First-principles data

Q: What does DFT (r2SCAN) give for BaLa2Pt [R3m, #160]?
A: The formation energy per atom is -0.6 eV atom⁻¹.

Q: What does PET-OMAD-S (machine-learned potential) give for TlCdRhCl6 [P312, #149] (+0.5% equibiaxial strain in (10-10))?
A: The volume per atom is 28 Å^3/atom.

Task: estimate the HISS result for BaCa3Zn2 [P4mm, #99] (remark: doubtful).
Answer: density of states within about 0.2 eV of the Fermi energy 0.833 states/eV per atom

Task: estimate the DFT (PBEsol) result for Rb2BaThSe4 [P2/m, #10].
Answer: compression modulus 31 GPa

Q: What does B1WC give for N [Cmcm, #63]?
A: The computed bandgap energy is 9.2 eV.
In experiments on N2 (Pa-3), the optical gap is 8.5 eV (film, 6 K, VUV absorption).

Q: What does hybrid DFT (HSE06) give for Mo4Pt3Cu [Cmm2, #35] (fixed Mo4Pt3Ag cell)?
A: The computed bandgap energy is 0.0 eV.

Q: What does MS-B86bl give for Ti2WPt [Fm-3m, #225]?
A: The mean carrier speed at the Fermi energy is 3.689 10⁵ m/s.

Q: What does DFT (r2SCAN) give for K3RbIn2Sb2 [Pm, #6] (fixed K3RbAg2Sb2 cell) (remark: without LO-TO splitting)?
A: The highest optical phonon frequency at Γ is 161 cm-1.

Task: estimate the DFT (PBEsol) result for Na4Zr2Se3S3 [Cm, #8].
Answer: min. optical phonon freq. at Γ (imag. as negative) 46.40 cm-1

Task: estimate the TM result for Rb2ZrF4Cl2 [C2/m, #12] (remark: doubtful).
Answer: hole conductivity effective mass (directional harmonic mean) 3.460 mₑ

Task: estimate the DFT (PBEsol) result for Cs2GeCl2Br2 [I4/mmm].
Answer: min. optical phonon freq. at Γ (imag. as negative) -110.9 cm-1

Task: estimate the DFT (PBEsol) result for BaSnSb2O8 [P-3m1, #164].
Answer: electron effective mass m* 0.34 mₑ

Q: What does DFT (PBEsol) give for Mg5GaSn [P4/mmm, #123]?
A: The volume per atom is 22 Å^3/atom.

Q: What does N12 give for BeCdO2 [Pmn21, #31]?
A: The volume per atom is 10 Å^3/atom.

Q: What does DFT (r2SCAN) give for half-Heusler YPtSb (under uniaxial strain of -1.5% in the [111] direction)?
A: The a is 6.571 Å, the density ρ is 9.499 g/cm³, the average nearest-neighbour interatomic distance is 2.816 Å, the d_min(Y–first shell) is 2.828 Å, the longest Y–X distance (X = first-shell neighbor) is 2.851 Å and the mean lateral strain ε_lat is 0.440 %.
As measured, unstrained YPtSb (F-43m) has a = 6.538 Å (polycrystal, powder X-ray diffraction at room temperature).

Task: estimate the DFT (PBEsol) result for Ba2Cu2CoO2S2 [I4/mmm, #139] (at 6 GPa).
Answer: ΔV/V0 -5.910 %

Q: What does DFT (PBEsol) give for Nb3CrC4 [Pm-3m, #221] (-1% equibiaxial strain in (001))?
A: The density of states within about 0.2 eV of the Fermi energy is 0.376 states/eV per atom, the spin polarisation in the vicinity of the Fermi level is 8.12 %, the largest single-site spin moment (m_max) is 1.858 Bohr magnetons, the energy difference ΔE with respect to the unstrained lattice is 5.290 meV/atom and the direction-averaged in-plane stress σip (positive for tension) is -8.112 GPa.

Q: What does hybrid DFT (HSE06) give for InGaPSb [P3m1]?
A: The computed bandgap energy is 0.6 eV.

Q: What does DFT (r2SCAN) give for Cd2Zn2SeTe3 [R3m, #160] (remark: without LO-TO splitting)?
A: The highest optical phonon frequency at Γ is 195 cm-1.

Q: What does B1WC give for Pb3SnSe3Te [R3m, #160] (-3% equibiaxial strain in (0001)) (remark: doubtful: the result may owe much to the strain of another method's geometry)?
A: The computed bandgap energy is 0.2 eV.

Task: estimate the optB88-vdW result for In3P2As [P-3m1, #164] (under uniaxial strain of -0.5% in the [0001] direction).
Answer: volume per atom 22 Å^3/atom

Task: estimate the PET-OMAD-S (machine-learned potential) result for Zr2TiRh9 [P-3m1, #164].
Answer: volume per atom 14 Å^3/atom

Q: What does DFT (PBEsol) give for Mg4TeSe3 [Pm-3m, #221] (+2% equibiaxial strain in (111))?
A: The min. optical phonon freq. at Γ (imag. as negative) is 49.39 cm-1.

Q: What does AM05 give for Hg2SnPbAs4 [I-42m, #121]?
A: The formation energy per atom is 0.1 eV atom⁻¹.